Simulation summary

At the HSE06 level, SrMg2AsP [Cmme] (2 + 2 superlattice) shows a calculated electronic band gap of 1.07 eV. At the GAM level, V6PdPt [P-4m2] (2 + 2 superlattice) shows a calculated electronic band gap of 0.00 eV. According to rev-vdW-DF2, NbMoSe4 [P3m1] (3 + 3 superlattice) has a calculated electronic band gap of 0.00 eV. At the HISS level, a free-standing 2D crystal of PbSnSe2 (two layers, turned 180°, Pb over Se) shows a calculated electronic band gap of 0.00 eV. At the r2SCAN level, ordered InBr0.5Cl0.5 [Pmmm] (3 + 3 superlattice) shows a calculated electronic band gap of 1.15 eV. At the LDA+SOC level, ordered Ta0.5Nb0.5S2 [P-3m1] (2 + 2 superlattice) shows a calculated electronic band gap of 0.00 eV. At the HSE06 level, InSnCu2 [P-3m1] (4 + 4 superlattice) shows a calculated electronic band gap of 0.00 eV. According to HSE12s, 1T-tantalum(IV) sulfide [P-3m1] has a calculated electronic band gap of 0.00 eV. At the HSE06 level, Cu3FeS4 [P-43m] shows a calculated electronic band gap of 0.00 eV. At the r2SCAN level, SrZrN2 [R-3m] shows a calculated electronic band gap of 0.61 eV. According to sX-LDA, a sheet of SnAt2 (two layers, parallel, At over Sn) has a calculated electronic band gap of 1.89 eV. At the HSE06 level, NpAlGa [P6/mmm] (2 + 2 superlattice) shows a calculated electronic band gap of 0.00 eV. According to M06-SX, Cr [Im-3m] has a calculated electronic band gap of 0.00 eV. In the lab, Cr (Im-3m) shows a band gap of 0 eV (a metal, no gap). At the HSE06 level, BaPbTi2O6 [P4mm] (2 + 2 superlattice) shows a calculated electronic band gap of 2.98 eV. At the PBEsol level, NbMoN2 [P63/mmc] shows a calculated electronic band gap of 0.00 eV. At the r2SCAN level, SrMgPF [P4/nmm] shows a calculated electronic band gap of 2.18 eV. At the PBEsol+DMFT level, VFeNiPt [P4/mmm] (1 + 1 superlattice) shows a calculated electronic band gap of 0.00 eV. According to PBEsol, BaSrAg4Al2 [Amm2] (1 + 1 superlattice) has a calculated electronic band gap of 0.00 eV. At the HSE06 level, NiPtZn6 [P4/mmm] (1 + 1 superlattice) shows a calculated electronic band gap of 0.00 eV. According to HSEsol, Hf2Zn [I4/mmm] has a calculated electronic band gap of 0.00 eV. According to HSE06+D3(BJ), Ac2H2ClFI2 [R3m] (1 + 1 superlattice) has a calculated electronic band gap of 3.74 eV. At the rMS-RPBEl level, Ti3Sn [Pm-3n] shows a calculated electronic band gap of 0.00 eV. At the HSE06 level, CuNiZn2Ge [P2/m] (1 + 1 superlattice) shows a calculated electronic band gap of 0.00 eV. At the r2SCAN level, Hf2Au2InGa [R3m] (1 + 1 superlattice) shows a calculated electronic band gap of 0.57 eV.